DFT results

crystal, space group, system, functional, remark, result, experiment
MgCoTi2O6, R3, -, rigid-ion Morse (force field), -, G_H 75.45 GPa; aggregate Young's modulus Y (VRH) 195.7 GPa; largest normal-mode wavenumber at the simulation cell's Brillouin-zone center 793.1 cm⁻¹; enthalpy of mixing ΔH_mix from the R-3 end members CoTiO3 and MgTiO3 0.020 meV/atom; ν_H 0.297; longitudinal sound speed in the polycrystalline material 7.782 km s⁻¹, -
trigonal BaGa2H2, "P-3m1, #164", "C_{H}, 1/12 substitution", LDA, doubtful, electronic density of states near the Fermi level (within about 0.4 eV) 0.190 states/eV per atom, -
Ga6P5As, C2, "(100) surface, 11.8 Å film", GGA-PBE, -, ionization potential (IP) 5.23 eV, -
tetragonal ordered Si0.5Ge0.5 (100) surface, "I-4m2, #119", 3.9 Å film with H-terminated surfaces, PBE0@PBE, -, conduction band minimum below the vacuum level 2.27 eV, -
C38-type MnAlGe (100) surface, -, t_film = 3.8 Å, GGA-PBEsol, -, mean nearest-neighbor separation 2.490 Å; film thickness measured between the outermost atomic centers 2.641 Å; minimum distance between any two atoms 2.485 Å, -
2H-GaAs (11-20) surface, -, t_film = 4.1 Å, PET-OMAD-S (machine-learned potential), -, surface energy σ 0.53 J/m², "GaAs (F-43m): surface energy 0.76 J/m² ((110) face, fracture surface energy)"
tetragonal Be3Ni (100) surface, "I4/mmm, #139", t_film = 4.7 Å, GGA-PBEsol, -, calculated band gap E_g 0.00 eV, -
alpha-MoCl3, "C2/m, #12", "2D sheet, 1-layer", rev-vdW-DF2, -, total magnetic moment per atom 0.25 μB per atom, -
rhombohedral HfTaC2 (10-10) surface, "R-3m, #166", t_film = 3.7 Å, GGA-PBE, -, surface energy σ 2.95 J/m², -
rhombohedral ordered Sc0.75In0.25N, "R-3m, #166", -, GGA-PBEsol, -, cell parameter a 3.207 Å; unit cell dimension c 31.10 Å; density 5.499 g/cm3; mean nearest-neighbor separation 2.246 Å; minimum distance between any two atoms 2.226 Å, -
trigonal ZrTe2, "P-3m1, #164", "neutral H_{i}, -0.75% biaxial (0001) strain, 27-atom supercell, Zr-rich conditions", PET-MAD-S 1.6 (machine-learned potential), doubtful: it includes the strain energy of another functional's geometry, E_f 0.40 eV, -
hexagonal TiAl (11-20) surface, "P-6m2, #187", t_film = 8.6 Å, MEAM (force field), -, surface energy σ 1.79 J/m², -
K3NaTe2O6, P-3, -, GGA-PBEsol, -, transverse sound velocity v_t of the polycrystalline aggregate 2.117 km s⁻¹; θ_D from elastic constants 266.4 K, -
PtAl, -, "film with its surfaces parallel to the (001) planes, thickness: approx. 7 Å", LDA, -, electronic density of states near the Fermi level (within about 0.2 eV) 0.324 states/eV per atom, -
tetragonal NaC (110) surface, "I41/acd, #142", t_film = 9.6 Å, PBE+D4, -, conduction band minimum below the vacuum level 1.51 eV, -
In2Ga2AlAs5, Cm, "neutral As vacancy (next to 3 Ga and 1 In), 30-atom cell", LDA, -, calculated largest energy gap near the Fermi level 0.205 eV; calculated ε(lowest unoccupied) − ε(highest occupied) 0.000 eV, -
rhombohedral ordered Mg0.2Zn0.8S0.8Se0.2, "R3m, #160", -, PET-MAD-S 1.6 (machine-learned potential), -, G_H 29.98 GPa; aggregate Young's modulus Y (VRH) 78.43 GPa; elastic constant C11 116.2 GPa; elastic constant C12 47.43 GPa; elastic constant C13 39.94 GPa; elastic constant C33 126.6 GPa, -
PtCuAl4, I422, "(100) surface, 6.1 Å film", WC, -, WF 4.25 eV, -
Pt4S3Se5, P3m1, -, PBE+D3(BJ), -, electronic density of states near the Fermi level (within about 0.4 eV) 0.217 states/eV per atom, -
SnS, Pnma, -, GGA-PBEsol, -, cell parameter a 11.14 Å; unit cell dimension b 3.988 Å; unit cell dimension c 4.230 Å; density 5.331 g/cm3; mean nearest-neighbor separation 2.625 Å; minimum distance between any two atoms 2.625 Å, "a = 11.19, b = 3.98, c = 4.33 Å (295 K, synchrotron powder XRD, on the paper's own axes), density 5.08 g/cm³ (orthorhombic)"
1T-PtSe2, -, "2D sheet, 2 layers thick", MS2, -, conduction band minimum below the vacuum level 4.61 eV, -
orthorhombic ordered Ta0.5Nb0.5WSe4, "Pmm2, #25", "neutral O_{i}, 24-site supercell", PBE+D3(BJ), -, largest displacement of a host atom 0.573 Å, -
trigonal Ga5AlP3Sb3, "P3m1, #156", "neutral Sb_{P} (site 3 of 3), 36-site supercell", GGA-PBE, -, average outward relaxation of the first-neighbor shell around the defect 0.203 Å; largest displacement of a host atom 0.260 Å, -
Mn3Pd3SiGe2, P-62m, -, r²SCAN, -, formation energy from the elements -0.48 eV per atom, -